{"compound": "Fe2CoNi", "space_group": "P4/mmm", "method": "MACE-MPA-0 (machine-learned potential)", "volume [Å³/atom]": 11.7}
{"compound": "ordered Cs0.5Rb0.5H", "space_group": "R-3m", "method": "PET-OMAD-S+D3(BJ) (machine-learned potential)", "volume [Å³/atom]": 26.2}
{"compound": "Cs2Y2Hg2Se5S", "space_group": "Amm2", "method": "vdW-DF-cx", "volume [Å³/atom]": 29.7}
{"compound": "HfSi2N4", "space_group": "Pm", "method": "GGA-PBEsol", "volume [Å³/atom]": 12.2}
{"compound": "Ag", "space_group": "R-3m", "method": "CHGNet 0.3.0 (machine-learned potential)", "volume [Å³/atom]": 18.0, "expt.": "Ag (Fm-3m): volume = 16.87 Å³/atom (diffraction)"}
{"compound": "Cs2PbSnCl6", "space_group": "P4/mmm", "method": "GGA-PBE", "volume [Å³/atom]": 37.2}
{"compound": "Li4Zn3CdAs4", "space_group": "P-43m", "method": "GGA-PBE", "volume [Å³/atom]": 18.6}
{"compound": "SnPbFeTaO6", "space_group": "F-43m", "method": "GGA-PBEsol", "remark": "not the ground state", "volume [Å³/atom]": 12.6}
{"compound": "rock salt NbC", "method": "PET-OMAD-S (machine-learned potential)", "volume [Å³/atom]": 11.0, "expt.": "volume = 11.16 Å³/atom (diffraction)"}
{"compound": "Pd3PtGe2Si2", "space_group": "Cm", "method": "MACE-MPA-0 (machine-learned potential)", "volume [Å³/atom]": 15.7}
{"compound": "NaLiBi2O6", "space_group": "R32", "method": "r²SCAN", "volume [Å³/atom]": 12.6}
{"compound": "YTaCl8", "space_group": "P2", "method": "PET-OMat-S+D3(BJ) (machine-learned potential)", "volume [Å³/atom]": 27.9}